Simulation summary

compound & symmetry & system & theory & remark & result & experimental value \\
\hline
1T-Li$_{2}$MnO$_{2}$(0001) surface & - & film thickness 10.5 Å & MACE-MPA-0 (machine-learned potential) & - & surface formation energy 0.48 J/m^2 & - \\
skutterudite cobalt triantimonide & - & $\mathrm{Ni_{Co}}$ center, 12.5% Ni-doped & DFT (PBE) & - & lattice parameter a 9.137 Å; average distance from the dopant site to its 6 nearest neighbors 2.574 Å; volume change per atom 0.850 % & - \\
TiSnO$_{4}$ & No. 119 & $\mathrm{Ta_{Sn}}$ center, sublattice concentration 1/5 & SevenNet-l3i5 (machine-learned potential) & - & substitution energy E$_{sub}$ -4.23 eV & - \\
CoRuNi$_{3}$Si$_{10}$ & No. 44 & - & SCAN & doubtful: it includes the strain energy of another functional's geometry & ΔH$_{mix}$ relative to Co$_{2}$Ni$_{3}$Si$_{10}$ (Immm) and Ru$_{2}$Ni$_{3}$Si$_{10}$ (Immm) -1.290 meV atom⁻¹ & - \\
Al$_{6}$Sb$_{4}$AsP & No. 21 & - & HSE06 hybrid DFT & - & calculated bandgap energy 1.54 eV & - \\
NaBa$_{6}$Sc & No. 187 & $\mathrm{Na_{Ba}}^{0}$ center (site 1 of 2), periodic cell with 24 atoms & DFT (PBE) & - & average outward relaxation of the first-neighbor shell around the defect -0.044 Å; max. displacement of host atoms 0.243 Å & - \\
LaAgF$_{4}$(11$\bar{2}$0) surface & No. 166 & film thickness 6.2 Å & HSE06@PBE & - & calculated bandgap energy 4.71 eV & - \\
ZB gallium monoarsenide(110) surface & - & film thickness 10.0 Å & HSE06@PBE & - & ionization energy 5.27 eV & ionisation energy = 5.4 eV (single crystal, (110) face, cleaved surface, photoelectric yield spectra) \\
Cd5SeTe4 & R3m & (010) surface, 9.1 Å film & DFT-LDA & - & ionization energy 5.52 eV & - \\
Sc$_{2}$InN$_{3}$(001) surface & No. 71 & film thickness 19.2 Å & DFT (PBE) & - & ionization energy 3.67 eV & - \\
elemental iron(001) surface & No. 225 & film thickness 3.4 Å & DFT (PBE) & - & work function φ 4.79 eV & Fe (Im-3m): work function = 4.67 eV ((001) face) \\
chalcopyrite AgGaSe2 & I-42d & (110) surface, 4.2 Å film & vdW-DF2 & - & ionization energy 6.19 eV & - \\
alpha-zirconium monosilicide(100) surface & No. 62 & film thickness 3.5 Å & PET-MAD-S 1.6 (machine-learned potential) & - & surface formation energy 2.45 J/m^2 & - \\
BeZnO$_{2}$(110) surface & No. 122 & film thickness 9.1 Å & HSE06@PBE & - & calculated direct band gap 4.542 eV & - \\
sodium hexafluorophosphate(001) surface & No. 225 & film thickness 11.7 Å & DFT (PBEsol) & - & EA 2.21 eV & - \\
Rb2BrI & P4/mmm & (110) surface, 10.6 Å film & HSE06@PBE & - & calculated bandgap energy 5.02 eV & - \\
NbW(010) surface & No. 67 & film thickness 6.9 Å & DFT (PBE) & - & average distance from each atom to its closest neighbor 2.752 Å; film thickness (nucleus to nucleus) 4.612 Å; shortest nearest-neighbor distance 2.705 Å & - \\
cubic strontium difluoride(110) surface & - & film thickness 6.1 Å & DFT (PBEsol) & - & surface formation energy 0.60 J/m^2 & SrF2 (fluorite, Fm-3m): surface energy = 0.26 J/m² (controlled cleavage) \\
Cr$_{3}$AlO$_{4}$Cl$_{4}$ & - & $\mathrm{V_{Cr}}^{0}$ center (6-fold site) in a sheet, periodic cell with 24 atoms & r2SCAN meta-GGA & doubtful & ionization energy 6.74 eV & - \\
hafnium(IV) selenide & - & $\mathrm{V_{Se}}^{0}$ center in a sheet, periodic cell with 36 atoms & PBEsol+D3(BJ)-ATM & doubtful & M$_{tot}$ per cell 0.000 μ_B & - \\
MgZn$_{3}$O$_{4}$ & No. 156 & $\mathrm{V_{Zn}}^{0}$ center (site 4 of 6), periodic cell with 48 atoms & r2SCAN meta-GGA & doubtful: the moment doesn't fit the electron count, so bands are partly filled on this k-mesh & M$_{tot}$ per cell 1.728 μ_B; largest single-site spin moment (m$_{max}$) 0.314 μ_B & - \\
Co$_{3}$PdGe$_{4}$(100) surface & No. 12 & film thickness 5.8 Å & DFT (PBE) & - & density of electronic states g(E) within roughly 0.2 eV on either side of the Fermi level 0.878 states/eV per atom & - \\
KTlCl$_{2}$(10$\bar{1}$0) surface & No. 164 & film thickness 3.7 Å & DFT (PBEsol) & - & EA 2.43 eV & - \\
strontianite (strontium carbonate) & - & (001) face, film thickness 12.6 Å & DFT (PBEsol) & doubtful & calculated bandgap energy 3.76 eV & - \\
HgZnSeTe & P3m1 & (11-20) surface, 4.3 Å film & SevenNet-l3i5 (machine-learned potential) & - & surface formation energy 0.10 J/m^2 & - \\
HfZr2CN2 & P-3m1 & - & DFT (PBE) & - & density of electronic states g(E) within roughly 0.2 eV on either side of the Fermi level 0.277 states/eV per atom & - \\
ScAlN2 & P3m1 & (11-20) surface, 8.3 Å film & DFT (PBEsol) & - & ionization energy 4.33 eV & - \\
CrMo3C2N2 & P-3m1 & S substituting for N, 1 in 8 & LAK & doubtful & density of electronic states g(E) within roughly 0.4 eV on either side of the Fermi level 0.346 states/eV per atom & - \\
Sn$_{2}$SSe$_{2}$Te & No. 6 & 2D sheet, layer number N = 1 & PET-MAD-S 1.6 (machine-learned potential) & doubtful: it includes the strain energy of another functional's geometry & formation energy -0.33 eV per atom & - \\
Y$_{2}$Ni$_{2}$BiSb(11$\bar{2}$0) surface & No. 160 & film thickness 4.5 Å & DFT (PBE) & - & average distance from each atom to its closest neighbor 2.564 Å; film thickness (nucleus to nucleus) 2.642 Å; shortest nearest-neighbor distance 2.483 Å & - \\
W4Mo & R-3m & V substituting for Mo, 1 in 7 & DFT (PBEsol) & - & substitution energy E$_{sub}$ -0.45 eV & - \\
Sc$_{8}$AlGaN$_{10}$ & No. 166 & - & DFT (PBE) & doubtful: the gap is so narrow that the bands may be inverted & m$_{e}$* 0.29 m_e & - \\